How well do first-principles methods describe CuHgSI (Pna21)?

Volume
- expt.: 26.18 Å³/atom (diffraction)
- calculated, r2SCAN: 26.52 Å³/atom
- calculated, PET-MAD-S 1.6 (machine-learned potential): 26.5 Å³/atom
- calculated, PBE: 27.37 Å³/atom
- calculated, r2SCAN+rVV10: 25.81 Å³/atom
- calculated, PET-OMat-S (machine-learned potential): 27.2 Å³/atom
- calculated, PBEsol: 25.45 Å³/atom
- calculated, HSE06: 27.04 Å³/atom